Computed values

Q: What does DFT-PBEsol give for Hf4GaPb [I422]?
A: The bulk modulus is 122 GPa.

Task: estimate the DFT-HSE06 result for Mg2Cu3As [R-3m].
Answer: electronic density of states near the Fermi level (within about 0.2 eV) 0.255 states/eV per atom

Task: estimate the DD-PBE0+SOC result for LiTaF6 [C2/m].
Answer: calculated band gap E_g 12.05 eV

Q: What does DFT-PBEsol give for CuO [P42/mmc] (+4.5% biaxial strain in the (100) plane, other dimensions held)?
A: The calculated band gap E_g is 0.00 eV.

Task: estimate the DFT-PBEsol result for ZrSe2 [I-42d].
Answer: density 4.403 g/cm³, average nearest-neighbour interatomic distance 2.527 angstrom, a-axis length 5.838 angstrom, lattice constant c 11.03 angstrom and average of the 4 shortest interatomic distances from the Zr site 2.527 angstrom
When ZrSe2 (P-3m1) is measured, the density is 5.47 g/cm³.

Task: estimate the r2SCAN50 result for wurtzite AlP [P63mc] (+1.6% biaxial strain in the (0001) plane, other dimensions held).
Answer: calculated band gap E_g 4.85 eV
In the lab, unstrained AlP (F-43m) shows a band gap of 2.42 eV (298 K).

Task: estimate the PET-OMat-S (machine-learned potential) result for CoNi2Cu [R-3m].
Answer: Voigt–Reuss–Hill shear modulus 81.59 GPa, Hill-averaged Young's modulus 212.8 GPa, C11 322.8 GPa, C12 124.9 GPa, C13 99.59 GPa and C33 337.3 GPa

Q: What does DFT-PBEsol give for MgZn2S2Te [Imm2]?
A: The softest optical mode frequency at q = 0 (negative if unstable) is 54.20 cm-1, the lattice thermal conductivity (κ_xx + κ_yy + κ_zz)/3 at room temperature is 8.209 W m-1 K-1 and the mean κ_lat of the monoisotopic crystal at room temperature is 8.518 W m-1 K-1.

Task: estimate the rVV10 result for GaSF [R3m] (at 2 GPa).
Answer: cell volume per atom 18.5 A^3/atom

Task: estimate the CHGNet 0.3.0 (machine-learned potential) result for Ga4Sb3P [P-43m] (remark: without LO-TO splitting).
Answer: ω_max(Γ) 211 cm-1

Q: What does DFT-r2SCAN give for V3N [P6322]?
A: The softest optical mode frequency at q = 0 (negative if unstable) is 69.87 cm-1.

Q: What does vdW-DF3-opt2 give for Sn2Si2CGe3 [Pmm2]?
A: The calculated band gap E_g is 0.00 eV.

Task: estimate the HSE12 result for Sc3GeSe2 [Immm] (+1.5% uniaxial strain along [100]).
Answer: cell volume per atom 20.6 A^3/atom

Task: estimate the r2SCAN+SOC result for WRu2Ag [Cmcm].
Answer: calculated band gap E_g 0.00 eV

Task: estimate the r2SCAN+D3(BJ) result for C4F12P2 [P-1] (at 0.5 GPa).
Answer: calculated lowest direct band-gap energy E_dir 4.342 eV

Task: estimate the SevenNet-l3i5 (machine-learned potential) result for Mo3Ge2Si4 [C222].
Answer: Voigt–Reuss–Hill shear modulus 58.66 GPa, Hill-averaged Young's modulus 160.0 GPa, ν_VRH 0.364, v_L (polycrystal) 6.233 km s⁻¹, shear sound speed (polycrystalline) 2.884 km s⁻¹ and θ_D from elastic constants 398.7 K

Task: estimate the PET-MAD-S 1.6 (machine-learned potential) result for Na8SF6 [R-3] (on the lattice of Ag8SF6).
Answer: softest optical mode frequency at q = 0 (negative if unstable) 43.21 cm-1

Q: What does DFT-HSE06 give for CuInSSe [I212121] (-1.5% uniaxial strain along [001])?
A: The calculated band gap E_g is 1.05 eV.
When unstrained CuInSSe (I-42d) is measured, the band gap is 1.25 eV (powder, diffuse reflectance).

Q: What does DFT-HSE06 give for AgLa2Y [I-4m2] (remark: doubtful: the average over energy may be far from the value at the Fermi level itself, and can even change the other way)?
A: The electronic density of states near the Fermi level (within about 0.2 eV) is 1.280 states/eV per atom.

Q: What does PET-OMat-S (machine-learned potential) give for Zr3FeO [Pm-3m] (remark: not the ground state)?
A: The cell volume per atom is 17.8 A^3/atom.

Q: What does DFT-r2SCAN give for Zn8Te7S [P3m1]?
A: The harmonic average of the effective mass of holes over crystal directions is 0.286 mₑ, the ω_max(Γ) of the simulation cell is 274.6 cm-1 and the formation energy referenced to the P63mc phases of ZnS and ZnTe is 23.02 meV/atom.

Task: estimate the DFT-HSE06 result for AsNO [Cc].
Answer: calculated band gap E_g 4.28 eV

Q: What does DFT-r2SCAN give for Li2Pd3O4 [Immm]?
A: The formation energy per atom is -1.05 eV atom⁻¹.

Task: estimate the DFT-HSE06 result for Zr3VCN [Imm2] (on the lattice of Ti3VCN).
Answer: calculated band gap E_g 0.00 eV